Within DFT-PBE, ordered Ta₀.₅Nb₀.₅Co₃ [P4/mmm] (ε_[100] = -2%, uniaxial) is found to have an electronic DOS in a window of about ±0.2 eV centered on the Fermi energy of 0.924 states/eV per atom.
Within WC, Sn [R-3] is found to have an electronic DOS in a window of about ±0.2 eV centered on the Fermi energy of 0.226 states/eV per atom.
Pb2TiNbO6 [Pmm2] was studied in DFT-r2SCAN, where its electronic DOS in a window of about ±0.2 eV centered on the Fermi energy equals 0.236 states/eV per atom.
In₆Te₇ [P2₁/m] (at 2 gigapascals) was studied in DFT-PBEsol, where its maximum distance from In to its first-shell neighbors equals 3.822 Å and its (V − V0)/V0 equals -5.524 %.
Within PET-OMAD-S (machine-learned potential), ZnSnCSe [I212121] is found to have a frequency of the lowest Γ-point optical mode (negative values denote imaginary frequencies) of 92.65 1/cm.
Within DFT-PBEsol, AuScO₃ [C2/c] is found to have a ⟨d⟩ from the Sc site to its 4 NNs of 2.089 Å.
ordered Zn₀.₅Hg₀.₅Te [R3m] (+2% (0001) biaxial strain, out-of-plane dimension fixed) was studied in Stillinger-Weber (force field) (remark: without LO-TO splitting), where its highest-frequency Γ mode without LO–TO splitting equals 256 1/cm.
Ni [Im-3m] was studied in DFT-r2SCAN, where its net magnetization equals 0.65 Bohr magnetons per atom. As measured, Ni (bcc, Im-3m) has a saturation moment per atom of 0.52 μB (film under 3.5 nm thick on GaAs(001)).
Within DFT-PBEsol, Sr₂TiNbO₆ [P4/mmm] (in the unit cell of Sr₂ZrNbO₆) (remark: doubtful: the k-mesh, or the interpolation on it, may be too coarse) is found to have an electronic DOS in a window of about ±0.2 eV centered on the Fermi energy of 0.235 states/eV per atom.
Within DFT (LDA), LiPtAgGa [F4̄3m] is found to have a cell volume per atom of 14.4 Å³ per atom.
Within DFT-PBEsol, Al₂ScN₃ [P3m1] is found to have a calculated E_gap of 2.94 eV.
Within PW91, SnGeTe2 [Cm] is found to have a ΔEf of -0.18 eV atom⁻¹.
Within rSCAN, BaFe₂ZrO₆ [P4/mmm] is found to have a ΔEf of -2.24 eV atom⁻¹.
Within DFT-PBE, Hf₂Zn [I4/mmm] is found to have a cell volume per atom of 19.9 Å³ per atom.
MnAu [Pm3̄m] (ε_[001] = +1%, uniaxial) was studied in LDA+SOC, where its electronic DOS in a window of about ±0.4 eV centered on the Fermi energy equals 0.653 states/eV per atom and its largest atomic spin magnetic moment equals 3.591 μB. Experimentally, unstrained MnAu (CsCl type, tetragonally distorted at room temperature, P4/mmm) has an ordered moment of 4.6 μB (for Mn, extrapolated to 0 K).
Within GFN1-xTB (tight binding), GeSi₂N₄ [Pm] (ε_[100] = +1.6%, uniaxial) is found to have a cell volume per atom of 11.9 Å³ per atom.
Within MACE-MPA-0 (machine-learned potential), Ta₃SnTe₆ [P6₃/mcm] is found to have a cell volume per atom of 29.6 Å³ per atom.
Within LAK, CdI2-type palladium ditelluride (at 4 gigapascals) is found to have a cell volume per atom of 24.9 Å³ per atom. Experimentally, PdTe2 (P-3m1) at ambient pressure has a volume of 23.90 Å³/atom (113 K, diffraction).
Within DFT-PBE, a nanosheet of TaMoSe₄ (biaxially strained in plane by -1.2%) is found to have an electronic DOS in a window of about ±0.2 eV centered on the Fermi energy of 0.607 states/eV per atom.
RbWAs₂F [P4/mmm] was studied in PET-MAD-S 1.6 (machine-learned potential), where its ΔEf equals -0.59 eV atom⁻¹.
Within DFT-PBE, disilicon dinitride oxide (Si₂N₂O) [Cmc2₁] (+2.4% (010) biaxial strain, out-of-plane dimension fixed) is found to have a mh* (harmonic average over directions) of 1.916 m₀, a strain energy of 13.15 meV/atom and an average of the two in-plane principal stresses (tension taken as positive) of 7.209 GPa.
Within DFT-PBEsol, MnP-type nickel germanide (+2% (001) biaxial strain, out-of-plane dimension fixed) is found to have a calculated E_gap of 0.00 eV.
Within MACE-MPA-0 (machine-learned potential), ordered SnS₁.₂₅Se₀.₇₅ [Cm] (ε_[100] = -0.8%, uniaxial) is found to have a strain energy of 0.284 meV/atom and a σ_uniaxial (tensile > 0) of -0.445 GPa.
Within PET-OMat-S (machine-learned potential), MoTiN₂ [R3̄m] is found to have a cell volume per atom of 9.8 Å³ per atom.
Within PET-MAD-S 1.6 (machine-learned potential), Pb₃SnSe₂Te₂ [Pmmm] is found to have a frequency of the lowest Γ-point optical mode (negative values denote imaginary frequencies) of -71.57 1/cm.
Within vdW-DF-cx, SnGeSi5C5 [Cm] (-2% biaxial strain in the (001) plane) is found to have an electronic DOS in a window of about ±0.4 eV centered on the Fermi energy of 0.141 states/eV per atom.
Hg4Cr2As3I3 [Pm] (+1.5% biaxial strain in the (100) plane) was studied in DFT-PBEsol, where its cell volume per atom equals 30.5 Å³ per atom.
A nanosheet of Sn₂HfTe₄Se₂ was studied in rSCAN, where its electronic DOS in a window of about ±0.2 eV centered on the Fermi energy equals 0.254 states/eV per atom.
Within vdW-DF-cx, copper gallium oxide (CuGaO₂) [Cmmm] is found to have a ΔEf of -1.18 eV atom⁻¹.
YAl₃B₂N₆ [P3m1] was studied in DFT-PBEsol, where its conduction-band effective mass equals 1.49 m₀.
MoWO5 [I4mm] (at 3 GPa) was studied in DFT-r2SCAN, where its cell volume per atom equals 17.2 Å³ per atom.
β-tin telluride was studied in DFT-PBEsol (remark: without LO-TO splitting), where its highest-frequency Γ mode without LO–TO splitting equals 32 1/cm. Experimentally, it has a zone-centre TO phonon of 3.2 meV, or 25.8 cm⁻¹ (rock salt, 4 K).